Q: What does optB86b-vdW give for a (001) slab of testibiopalladite (PdSbTe) (10.0 Å film)?
A: The E_vac − EF is 4.71 eV.

Q: What does PBEsol give for Ca3Ag3P2As [P-62m]?
A: The ΔHf is -0.81 eV/atom.

Q: What does PBE give for the PbAgY(10-10) surface [P-62m, hexagonal] (13.1 Å film)?
A: The computed energy band gap is 0.00 eV.

Task: estimate the MACE-MPA-0 (machine-learned potential) result for a neutral Zr vacancy (V_Zr) in ordered Hf0.5Zr0.5O2 [P-4m2, tetragonal] (under +2.4% of biaxial strain in the (001) plane, 24-atom cell, from the pure elements).
Answer: defect formation enthalpy ΔHf 15.27 eV

Q: What does PBEsol give for Ga5CoY [P4/mmm, tetragonal]?
A: The D(E) averaged from about 0.4 eV below to about 0.4 eV above EF is 0.340 states/eV per atom.

Task: estimate the PBEsol result for the SnCuAg(001) surface [I4/mmm, tetragonal] (13.3 Å film).
Answer: E_vac − EF 4.54 eV

Q: What does HSE06+D4 give for a 2D sheet of gamma-gallium selenide [R3m, rhombohedral] (1 layer)?
A: The conduction band minimum below the vacuum level is 3.45 eV.
Experiment gives GaSe (phase not stated) an electron affinity of 3.35 eV.

Task: estimate the r²SCAN result for the Mg2CaSb2(10-11) surface [P-3m1, trigonal] (14.2 Å film).
Answer: IP 5.15 eV

Q: What does vdW-DF-C09 give for a neutral Pb vacancy (V_Pb) (8-fold site) in PbHfO3 (lead hafnate) [Pbam, orthorhombic] (40-atom cell) (remark: doubtful)?
A: The net spin magnetic moment per cell is 0.389 Bohr magnetons and the largest atomic spin magnetic moment is 0.039 Bohr magnetons.

Q: What does r²SCAN give for Cs replacing K (Cs_K) in Cu4KSe3 [P4/mmm, tetragonal] (1 in 4)?
A: The lattice parameter a is 3.997 angstrom, the cell length c is 9.977 angstrom, the ⟨dNN⟩ (dopant site, 8-fold coordination) is 3.537 angstrom and the change in average atomic volume is 2.465 %.

Task: estimate the LDA result for 2H-WS2 [P63/mmc].
Answer: computed maximum gap around the Fermi energy 0.921 eV and computed electronic gap between occupied and empty levels 0.921 eV
Experimentally, it has a band gap of 1.4 eV (2H, bulk, indirect).

Q: What does PBE give for Li replacing Cu (Li_Cu) in lautite (CuAsS) [Pnma, orthorhombic] (1 in 8)?
A: The substitution energy is -1.50 eV.

Task: estimate the PBEsol result for the omega-phase titanium(0001) surface (10.3 Å film).
Answer: surface energy per unit area 2.67 J/m²
Measurements on Ti (P63/mmc) find a mean surface energy of 1.7 J/m².

Q: What does vdW-DF-cx give for the Al4C2Si(11-20) surface [R-3m, rhombohedral] (3.6 Å film)?
A: The computed energy band gap is 0.70 eV.

Task: estimate the PBE result for Rh2SiGe [Pmc21] (remark: doubtful: it includes the strain energy of another functional's geometry).
Answer: ΔHf -0.59 eV/atom

Q: What does HSE06@PBE give for TaLaBa2O6 [C2/m, monoclinic]?
A: The computed energy band gap is 5.31 eV.

Task: estimate the r²SCAN result for Ni2SbPS6 [P31m, trigonal].
Answer: net magnetic moment μ 0.20 μ_B/atom

Q: What does PET-MAD-S 1.6 (machine-learned potential) give for Ga6As5N [P31m, trigonal]?
A: The atomic volume is 20.4 Å^3/atom.

Q: What does PBEsol give for the (110) surface of HfSiO4 [I41/amd] (4.7 Å film)?
A: The conduction band minimum below the vacuum level is 3.84 eV.

Q: What does HSEsol give for the CuPt-type In0.5Ga0.5As(11-20) surface (10.6 Å film)?
A: The computed lowest direct band-gap energy E_dir is 1.270 eV.
As measured, In0.5Ga0.5As (alloy, F-43m) has a band gap of 0.72 eV (polycrystal, 300 K, direct, n = 5e16 to 2.5e18 cm-3, photoconductivity).

Task: estimate the PBEsol result for SnGeSi4 [P-1, triclinic].
Answer: computed energy band gap 0.38 eV

Task: estimate the PBE result for a neutral In vacancy (V_In) (site 3 of 3) in Ga3In3PAs5 [P3m1, trigonal] (36-atom cell).
Answer: mean outward displacement of first-shell atoms from the defect site -0.395 angstrom and max. displacement of host atoms 0.450 angstrom

Task: estimate the LDA result for Sb replacing Ge (Sb_Ge) (site 6 of 6) in ordered Si0.5Ge0.5 [P1, triclinic] (1 in 24) (remark: doubtful: it includes the strain energy of another functional's geometry).
Answer: substitution energy 0.95 eV

Task: estimate the LAK result for Fe2CrTiS4 [P2/m, monoclinic] (remark: doubtful).
Answer: D(E) averaged from about 0.4 eV below to about 0.4 eV above EF 0.481 states/eV per atom and largest atomic spin magnetic moment 3.201 Bohr magnetons

Task: estimate the SevenNet-l3i5 (machine-learned potential) result for 1T-MnLi2O2.
Answer: atomic volume 9.6 Å^3/atom
Experiment gives it a volume of 9.38 Å³/atom (diffraction).

Q: What does PW91 give for a slab cut parallel to the (010) plane of ordered W0.5Mo0.5Si2 (about 8 Å thick ({001} on the underlying tetragonal axes), with As for the outermost Si) (remark: doubtful)?
A: The E_vac − EF is 4.81 eV.

Q: What does PBE give for HgSc3NaSbAs3 [R3m, rhombohedral] (remark: doubtful: the gap is so narrow that the bands may be inverted)?
A: The electron effective mass m* is 0.14 m0.

Q: What does PBE give for a neutral O vacancy (V_O) (next to 1 Ge) in ordered Sn0.5Ge0.25Si0.25O2 [C2, monoclinic] (24-atom cell, from the pure elements) (remark: doubtful: it includes the strain energy of another functional's geometry)?
A: The defect formation enthalpy ΔHf is 2.91 eV.

Task: estimate the PBE result for the (110) surface of β-Y2Si2O7 [C2/m] (16.3 Å film).
Answer: IP 6.31 eV

Task: estimate the PBE result for ordered Na0.5Li0.5Ag4Cl5 [P-1, triclinic].
Answer: atomic volume 21.7 Å^3/atom

Task: estimate the PET-MAD-S 1.6 (machine-learned potential) result for a neutral Al vacancy (V_Al) (site 1 of 6) in ordered TiTa0.5Nb0.5Al6 [Pmmm, orthorhombic] (32-atom cell, from the pure elements).
Answer: defect formation enthalpy ΔHf 2.20 eV

Task: estimate the PET-MAD-S 1.6 (machine-learned potential) result for a neutral W vacancy (V_W) (site 1 of 2) in ordered W0.75Mo0.25Si2 [C2/m, monoclinic] (36-atom cell, from the pure elements).
Answer: defect formation enthalpy ΔHf 3.57 eV